Simulation summary

Pt2AgAu (P2/m), +1% biaxial strain in the (001) plane by HSE06 hybrid DFT (remark: without LO-TO splitting) => top zone-centre optical mode 190 1/cm
AlAuCaZn (Cmc2$_{1}$) by PET-OMat-S (machine-learned potential) => frequency of the lowest Γ-point optical mode (negative values denote imaginary frequencies) 64.46 1/cm
L12 Pt$_{3}$V, under uniaxial strain of +1.5% in the [001] direction by HSE06 hybrid DFT (remark: doubtful) => net spin moment 0.3 μ_B/atom; vs observed: unstrained Pt3V (Cu3Au type, Pm-3m): saturation moment per atom 0.0253 μB (atomically ordered)
Al$_{2}$AsIn$_{2}$P$_{3}$ (Cmm2) by DFT (PBEsol) => mean atomic volume 23 A^3/atom
AgCuPdZn (P4mm) by PET-OMAD-S (machine-learned potential) => formation energy -0.1 eV atom⁻¹
BaPd$_{2}$Sn$_{2}$ (C2/m), under uniaxial strain of +2.4% in the [100] direction by DFT-LDA => calculated bandgap 0.0 eV
anti-ThCr2Si2-type BiGd$_{2}$O$_{2}$ by HSE12 => frequency of the lowest Γ-point optical mode (negative values denote imaginary frequencies) 54.96 1/cm
BaTiF$_{6}$ (barium hexafluorotitanate) (R$\bar{3}$m) by optB88-vdW => calculated bandgap 4.4 eV
InLaSiZn$_{2}$ (I4mm) by HSE06 hybrid DFT (remark: doubtful: it includes the strain energy of another functional's geometry) => formation energy -0.4 eV atom⁻¹
NbSe$_{2}$ (niobium diselenide) (P6$_{3}$/mmc) by SCAN+rVV10 => mean atomic volume 24 A^3/atom; vs observed: volume 21.44 Å³/atom (diffraction)
MgCuO2 (P4/mmm) by r²SCAN+D3(BJ) => electronic density of states near the Fermi level (within about 0.2 eV) 0.170 states/eV per atom, mean carrier speed at the Fermi energy 6.645 10⁵ m/s
AlInAsBi (Pmm2) by PET-MAD-S 1.6 (machine-learned potential) (remark: without LO-TO splitting) => top zone-centre optical mode 314 1/cm
As$_{5}$BGa$_{4}$ (I$\bar{4}$m2) by CHGNet 0.3.0 (machine-learned potential) (remark: without LO-TO splitting) => top zone-centre optical mode 495 1/cm
CaHfO$_{6}$PbZr (Cm) by r2SCAN meta-GGA => electron effective mass m* 0.55 mₑ
AlAu$_{2}$MgZn (P3m1) by DFT (PBEsol) (remark: without LO-TO splitting) => top zone-centre optical mode 301 1/cm
ZrAl$_{2}$ (zirconium dialuminide) (P6/mmm), under uniaxial strain of -4.5% in the [1$\bar{1}$00] direction by AM05 => frequency of the lowest Γ-point optical mode (negative values denote imaginary frequencies) 137.8 1/cm